Simulation summary

## CsCl-type RuTi
r2SCAN results
volume: 14.5 Å3/atom
experiment: volume = 14.42 Å³/atom (diffraction)

## B1 sodium bromide, +2% [001] uniaxial strain, lateral dimensions fixed
WC results
energy relative to the unstrained structure: 1.276 meV/atom
uniaxial stress (tension positive): 0.774 GPa

## cristobalite-type boron arsenate [#82], under an applied pressure of 6 GPa
PBEsol results
computed band gap: 4.43 eV

## silicon carbide (SiC) [#156]
PBEsol on HSE06 bands + SOC results
μ$_h$ (⊥ c, 300 K): 173.6 cm²/Vs
c-axis hole mobility at 300 K: 2.473 cm²/Vs
⟨μ$_h$⟩ in the strained plane (300 K): 173.6 cm²/Vs
hole mobility μ$_h$ normal to the plane of strain at 300 K: 2.473 cm²/Vs
experiment: SiC (4H, P63mc): hole mobility = 120 cm²/(V s) (in the basal plane, 298 K), hole mobility = 115 cm²/(V s) (along c, 298 K, light doping, 1e14 cm-3), hole mobility = 115 cm²/(V s) (298 K)